Computed values

MACE-MPA-0 (machine-learned potential) gives ordered Hf₀.₅Ti₀.₅Ag₅ [I4/mmm] (+1% [001] uniaxial strain) an elastic strain energy of 0.197 meV per atom and a tension-positive uniaxial stress of 0.349 GPa.
DFT-r2SCAN predicts that CoNiAgCu [Pmm2] has a V/N of 13 Å^3/atom.
DFT-r2SCAN predicts that Ca₂Co₃NiSi₄ [C222] has a density of electronic states g(E) within roughly 0.2 eV on either side of the Fermi level of 0.490 states/eV per atom.
DFT (LDA) predicts that Sr₃Bi₂ (tristrontium dibismuthide) [R3̄c] has a reciprocal of the direction-averaged inverse hole effective mass of 0.191 mₑ.
DFT-PBEsol gives In₂Sn₇ [P3̄1m] a ΔH_f of 0.0 eV per atom.
PBEsol+SOC predicts that ordered RuCoCuAl₀.₅Ga₀.₅ [P4mm] has a density of electronic states g(E) within roughly 0.2 eV on either side of the Fermi level of 1.154 states/eV per atom, a largest atomic spin magnetic moment of 1.046 Bohr magnetons and a maximum absolute m_orb over all atomic sites of 0.066 Bohr magnetons.
r2SCAN+D3(BJ) predicts that HfTe₂ (hafnium ditelluride) [P6₃mc] ((0001) plane strained biaxially by +0.8%) has a density of electronic states g(E) within roughly 0.2 eV on either side of the Fermi level of 0.158 states/eV per atom, an elastic strain energy of 0.959 meV per atom and a mean biaxial stress (tension positive) of 0.702 GPa.
DFT-r2SCAN gives NaZnSb [P4/nmm] (+1.5% biaxial strain in the (001) plane) a strain perpendicular to the (001) plane of -1.036 %.
DFT-r2SCAN gives NiO (nickel(II) oxide) [I4/mmm] (remark: not the ground state) a largest atomic spin magnetic moment of 1.694 Bohr magnetons. As measured, NiO (Fm-3m) has an ordered moment of 1.8 μB (for Ni, neutron diffraction).
MACE-MPA-0 (machine-learned potential) gives Cu₂HgGeSTe₃ [Cm] a compression modulus of 43 GPa.
DFT-r2SCAN predicts that Zr₃VC₂P₂ [P3̄m1] has a ΔH_f of -1.1 eV per atom.
DFT-r2SCAN gives SnCd₂S₂Se [I4mm] (biaxially strained by +1.5% in the (110) plane, cell otherwise fixed) a density of electronic states g(E) within roughly 0.2 eV on either side of the Fermi level of 0.121 states/eV per atom, an elastic strain energy of 4.077 meV per atom and a mean biaxial stress (tension positive) of 2.070 GPa.
OFR2 gives Sn₇Si₂C₃ [P3m1] (P = 6 GPa) a density of electronic states g(E) within roughly 0.4 eV on either side of the Fermi level of 0.375 states/eV per atom.
WC gives Cr3Pt12Al [P4/mmm] a magnetic moment per atom of 0.5 μ_B/atom.
DFT-PBEsol gives HfPtNi₄ [F4̄3m] (+3.38% shear, axes [001] and [110]) a calculated band-gap energy of 0.0 eV.
AM05 gives V₂CoNiSi₂ [P4̄m2] ((001) plane strained biaxially by +0.5%) (remark: doubtful) a magnetic moment per atom of 0.0 μ_B/atom.
LAK predicts that TiCrAs [P6̄2m] has a ΔH_f of -0.4 eV per atom.
DFT-PBEsol gives TaMnPd₆ [P4/mmm] (P = 10 GPa) a magnetic moment per atom of 0.6 μ_B/atom.
revTPSS predicts that wurtzite indium antimonide [P6₃mc] has a V/N of 35 Å^3/atom. Experimentally, InSb (F-43m) has a volume of 33.85 Å³/atom (diffraction).
TM gives Sb₂Al₂NAs₃ [P4̄m2] a density of electronic states g(E) within roughly 0.2 eV on either side of the Fermi level of 0.394 states/eV per atom.
DFT-HSE06 gives Eu₂MnH₆ [P3̄m1] (same cell size and shape as Eu₂MgH₆) (remark: doubtful) a calculated band-gap energy of 1.7 eV.
DSH gives cyclohexasulfur (sulfur) (biaxially strained by +2.25% in the (0001) plane, cell otherwise fixed) a calculated smallest direct gap of 4.516 eV.
PBE0 gives RbKMgSnTe₄ [P422] a calculated band-gap energy of 2.1 eV.
r2SCAN-L predicts that Si₅S₆ [C2/m] has a density of electronic states g(E) within roughly 0.4 eV on either side of the Fermi level of 0.297 states/eV per atom.
DFT-r2SCAN gives MoTlF₆ [Fm3̄m] a ΔH_f of -2.5 eV per atom.
DFT-PBEsol gives MgZrIrIn [F4̄3m] a compression modulus of 142 GPa.
DFT-PBEsol gives ordered Ga₂S₂Se₀.₅Te₀.₅ [C2/m] (P = 6 GPa) a density of electronic states g(E) within roughly 0.2 eV on either side of the Fermi level of 0.399 states/eV per atom.
B1WC predicts that Ba2LaNbO6 [C2/m] (-1.5% uniaxial strain along [010]) has a calculated smallest direct gap of 4.627 eV.
PBEsol+DMFT predicts that Fe₈Hg [I4/mmm] has a calculated band-gap energy of 0.0 eV.
DFT-r2SCAN gives FeCo₄Ga₅ [P4/mmm] (remark: doubtful) a magnetic moment per atom of 0.2 μ_B/atom.
DFT-r2SCAN predicts that BaSn₂Te₃ [P3̄m1] (ε = +2.4% along [0001], all other strain components zero) has a calculated smallest direct gap of 0.883 eV.
MGGAC predicts that CaAuZn₂Ga [I4mm] has a density of electronic states g(E) within roughly 0.2 eV on either side of the Fermi level of 0.444 states/eV per atom.